First-principles data

* W2CrO9 (Cmmm): GGA-PBE V/N 14.6 Å3/atom
* HfZrS2Se2 (P3m1), +2.4% (0001) biaxial strain: PBE+D3(BJ) CBM effective mass 0.63 mₑ
* Ba2HfTiO6 (Fm-3m): GGA-PBE (remark: doubtful: the cells may differ in a second way, such as a distortion that only some of them made, so their differences needn't come from the stated change) calculated E_g 2.46 eV [experiment: BaHf0.5Ti0.5O3 (alloy, amorphous): optical gap = 4.6 eV (film, spectroscopic ellipsometry)]
* Si6Ge5C (Cm): HSEsol calculated E_g 0.65 eV
* Al5P3As2 (I-4m2): GGA-PBEsol polycrystalline transverse sound velocity 3.842 km/s, θ_D from the mean sound velocity 458.6 K
* LiCaCu4 (Cmmm), +1.5% biaxial strain in (100), no Poisson relaxation: GGA-PBEsol electronic density of states near the Fermi level (within about 0.2 eV) 0.401 states/eV per atom
* Sn3Si5 (C2/c), -3.6% uniaxial strain along [100]: PET-OMat-S (machine-learned potential) total energy per atom referenced to zero strain 11.61 meV per atom, tension-positive uniaxial stress -4.093 GPa
* m-zirconia, -1.5% (001) biaxial strain: GGA-PBEsol first-shell Zr bond distance (max.) 2.251 Å, strain perpendicular to the (001) plane 1.582 %
* HgZnSn2O6 (R3), -1.2% biaxial strain in the (0001) plane: GGA-PBE calculated direct band gap 0.673 eV
* CuZn2AlSe4 (I-42m): r²SCAN hole effective mass m_h* harmonically averaged over directions 0.415 mₑ
* CoZnO3 (R-3), -0.5% uniaxial strain parallel to [0001]: PW91 magnetic moment per atom 0.20 Bohr magnetons per atom
* GeCSi10 (Cm), strained +1.12% in shear between [010] and [001]: r²SCAN lowest ω_opt(Γ) (< 0 if imaginary) 111.5 cm-1
* FePtNi2 (Pmmm), +2.4% biaxial strain in the (001) plane, other dimensions held: AM05 electronic density of states near the Fermi level (within about 0.2 eV) 1.119 states/eV per atom, mean carrier speed at the Fermi energy 2.552 10⁵ m/s, spin polarization around the Fermi energy -60.65 %, largest atomic spin magnetic moment 2.887 μ_B
* beta-tin selenide (Cmcm), +1.6% biaxial strain in (010), no Poisson relaxation: rev-vdW-DF2 (remark: without LO-TO splitting) highest Γ-point phonon frequency 162 cm-1
* TaNb2W3C5 (Cm), -2% biaxial strain in the (010) plane: r²SCAN unit-cell parameter a 5.310 Å, lattice parameter b 9.540 Å, cell parameter along the c axis 5.261 Å, mass density 12.99 g/cm^3, avg. NN distance r_NN 2.119 Å, shortest C–neighbor distance in the first coordination shell 2.053 Å
* GaAlN2 (P3m1), on the lattice of InAlN2: r²SCAN hole effective mass m_h* harmonically averaged over directions 0.537 mₑ
* wurtzite cadmium sulfide, -1.6% (0001) biaxial strain: GGA-PBE (remark: without LO-TO splitting) highest Γ-point phonon frequency 288 cm-1 [experiment: CdS (F-43m): highest zone-centre phonon = 246 cm⁻¹ (film, 4.1 nm, 100 K, in situ resonant Raman)]
* Ca7Co2VO12 (R32): PBE+U formation energy -2.77 eV per atom
* wurtzite ZnSe (P63mc): DFT-LDA V/N 21.8 Å3/atom [experiment: volume = 22.39 Å³/atom (diffraction)]
* TiPtS4 (P-3m1): optB88-vdW formation energy -1.05 eV per atom
* In2YAl3N6 (Cm), +1% (001) biaxial strain: GGA-PBEsol total energy per atom referenced to zero strain 1.971 meV per atom, mean in-plane stress σ_∥ (positive = tensile) 2.489 GPa
* Ga4P2AsSb (P-42m): PBE+D3(BJ) V/N 23.4 Å3/atom
* alpha-quartz silica (P3221), +2% uniaxial strain parallel to [0001]: non-SCC DFTB (tight binding) total energy per atom referenced to zero strain 1.026 meV per atom, tension-positive uniaxial stress 1.339 GPa
* Sn4SSe2Te (Pm): rev-vdW-DF2 hole effective mass m_h* harmonically averaged over directions 0.437 mₑ
* B2Nb2SO7 (Cm), -1% (010) biaxial strain: GGA-PBE V/N 10.3 Å3/atom
* GaAl4P5 (Cm), +2% (001) biaxial strain: GFN1-xTB (tight binding) total energy per atom referenced to zero strain 6.206 meV per atom, mean in-plane stress σ_∥ (positive = tensile) 2.276 GPa
* GaAl7As4Sb4 (Cm), +3% biaxial strain in (100), no Poisson relaxation: optB88-vdW calculated E_g 0.35 eV
* Sn3C3Si2 (P3m1): GGA-PBEsol V/N 16.5 Å3/atom
* NiMn2S4 (Fd-3m): GGA-PBEsol formation energy -0.67 eV per atom
* MgGeN2 (magnesium germanium nitride) (P3m1), +3% biaxial strain in (0001), no Poisson relaxation: r²SCAN total energy per atom referenced to zero strain 22.89 meV per atom, mean in-plane stress σ_∥ (positive = tensile) 9.565 GPa
* InAlBi2 (R-3m), at the lattice parameters of InAlSb2: GGA-PBE avg. NN distance r_NN 2.933 Å, mean distance between the bismuth site and the 6 closest atoms 2.987 Å
* WTeSe, isolated sheet: MACE-MPA-0 (machine-learned potential) formation energy -0.30 eV per atom